Compound	Symmetry	System	Method	Volume [Å³ per atom]	experimental value
Sn	P6_3/mmc	-	PET-OMat-S (machine-learned potential)	37	Sn (I41/amd): volume 27.05 Å³/atom (diffraction)
LaAgSbF	P4/nmm	-1% uniaxial strain along [001]	PET-MAD-S 1.6 (machine-learned potential)	21	-